At the MACE-MPA-0 (machine-learned potential) level, Bi₃Ca₃As₂PSe₃ (Cm, #8) shows a volume of 27 Å³/atom.
According to r2SCAN meta-GGA, a neutral vacancy on the F sublattice in TcLiF₆ (Fm3̄m, #225) (32-atom cell, from the pure elements) has a defect formation energy of 4.0 eV.
At the PBEsol+DMFT level, Co₄Rh₃Ru₅ (P3m1, #156) shows a largest lasting moment of a d shell in the paramagnet of 0.938 μB and a largest instantaneous moment of a d shell of 1.698 μB.
According to DFT (PBEsol), L12 Pt₃Cr has a lattice constant a of 3.862 Å. When it is measured, a = 3.873 Å (diffraction).
According to r2SCAN+D3(BJ), a sheet of Sb2SeTe2 (P2/m) (2 layers) has a cleavage energy of 0.3 J/m2.
At the PBE0 level, SnAg₂MgSe₄ (C2, #5) shows a median energy of the optical transitions of 6.312 eV.
At the DFT-LDA level, CoAgCs₂I₆ (P3̄m1, #164) (remark: doubtful: it includes the strain energy of another functional's geometry) shows an energy of formation of -1.0 eV/atom.
According to r2SCAN meta-GGA, an Ag-for-Mg substitution in SnAu₃La₃Mg₂ (Amm2, #38) (1 in 8) has a lattice constant a of 4.350 Å, a lattice constant b of 13.26 Å, a lattice constant c of 7.877 Å, a mean distance from the doped site to its 12 nearest neighbours of 3.268 Å and a change in volume per atom of -0.363 %.
According to r2SCAN+rVV10, a N-for-O substitution (site 1 of 3) in V₃O₇ (trivanadium heptoxide) (Pmmn, #59) (1 in 28) has a computed widest gap near the Fermi level of 1.227 eV and a computed gap between filled and empty levels of 0.272 eV.
According to HSE06 hybrid DFT, a 2D slab of BiSbSeTe₂ has a computed widest gap near the Fermi level of 1.047 eV and a computed gap between filled and empty levels of 1.047 eV.
According to DFT-LDA, GaAu₆Mg₅ (C2/m, #12) (remark: doubtful) has a density of states within about 0.4 eV of the Fermi level of 0.318 states/eV per atom.
According to HSE06 hybrid DFT, Br substituting for At in Fr2LiYAt6 (I4/mmm) (1 in 18) (remark: doubtful) has a substitution energy of -0.5 eV.
According to r2SCAN meta-GGA, a thin film exposing the (110) face of AlRhFeHf (about 9 Å thick, with Tl for the outermost Al) (remark: doubtful) has a work function of 4.2 eV.
At the r2SCAN meta-GGA level, Lu₂BaO₄ (Fd3̄m, #227) shows a lattice constant a of 9.788 Å.
At the DFT (PBEsol) level, CsRbTc2F12 (R-3m) shows a volume of 17 Å³/atom.
According to r2SCAN+rVV10, the (110) surface plane of Pt₃CoFe₂ (P2/m, #10) (9.2 Å film) has a work function of 4.8 eV.